Simulation summary

Q: What does DFT (PBE) give for a neutral Cd-on-Te antisite (Cd(Te)) (next to 4 Cd) in Cd4MnTe5 (I-4) (30-atom cell) (remark: doubtful: the moment doesn't fit the electron count, so bands are partly filled on this k-mesh)?
A: The net spin moment of the cell is 13.25 μB and the largest spin moment on one atom is 4.001 μB.

Q: What does DFT (PBEsol) give for an As atom occupying a S lattice site (As(S)) (site 1 of 3) in Na2Cu4S3 (C2/m) (16.7% As)?
A: The lattice constant a is 16.05 Å, the lattice constant b is 3.748 Å, the lattice constant c is 10.29 Å, the mean distance from the doped site to its 3 nearest neighbours is 2.318 Å and the change in volume per atom is 2.350 %.

Q: What does DFT (PBE) give for a N atom occupying a C lattice site (N(C)) in LiC (Immm) (1 in 16) (remark: doubtful: it includes the strain energy of another functional's geometry)?
A: The substitution energy is -0.30 eV.

Q: What does HSE06@PBE give for CdZn3O4 (Pm)?
A: The theoretical band gap is 1.94 eV.
As measured, CdZn3O4 (alloy, P63mc) has a band gap of 2.46 eV (film, near-band-edge luminescence).

Q: What does r2SCAN+rVV10 give for the (001) surface of ZrRuP (Pnma) (10.9 Å film)?
A: The surface energy is 2.72 J/m2.

Q: What does r2SCAN+rVV10 give for the layered perovskite KLaTiO4(100) surface (9.5 Å film)?
A: The ionization potential is 4.69 eV.

Q: What does PET-MAD-S 1.6 (machine-learned potential) give for Sc2AlIn3N6 (C2/m)?
A: The volume is 11.4 Å³/atom.

Q: What does DFT (PBE) give for In2AlGaO6 (R3)?
A: The electron effective mass is 0.24 m_e.